{"formula": "GeSiO4", "sg": "P3121", "xc": "r2SCAN+rVV10", "atomic volume [Å^3/atom]": 13}
{"formula": "YZrGe", "sg": "#139", "xc": "r²SCAN", "atomic volume [Å^3/atom]": 23}
{"formula": "Sr₃GeO", "sg": "#62", "xc": "r²SCAN", "atomic volume [Å^3/atom]": 26, "experimental value": "volume = 25.73 Å³/atom (diffraction)"}
{"formula": "defect chalcopyrite zinc gallium telluride", "sg": "#82", "xc": "r²SCAN", "atomic volume [Å^3/atom]": 31}
{"formula": "CrNi15Sb4", "sg": "P21/m", "xc": "r²SCAN", "atomic volume [Å^3/atom]": 12}
{"formula": "Mg₄PdGa", "sg": "#97", "xc": "r²SCAN", "atomic volume [Å^3/atom]": 19}
{"formula": "neodymium stannate", "sg": "#14", "xc": "r²SCAN", "atomic volume [Å^3/atom]": 14}
{"formula": "HeW₅₄", "sg": "#115", "case": "nonmagnetic calculation", "xc": "r²SCAN", "atomic volume [Å^3/atom]": 16}
{"formula": "SrGa₂Al₂", "sg": "#139", "xc": "r²SCAN", "atomic volume [Å^3/atom]": 21}
{"formula": "sodium germanate", "sg": "#36", "xc": "r²SCAN", "atomic volume [Å^3/atom]": 14, "experimental value": "volume = 13.78 Å³/atom (diffraction)"}
{"formula": "HfMo₂Al₄", "sg": "#139", "xc": "r²SCAN", "atomic volume [Å^3/atom]": 16}
{"formula": "Cu3GaS4", "sg": "I-42m", "xc": "HSE06", "atomic volume [Å^3/atom]": 18}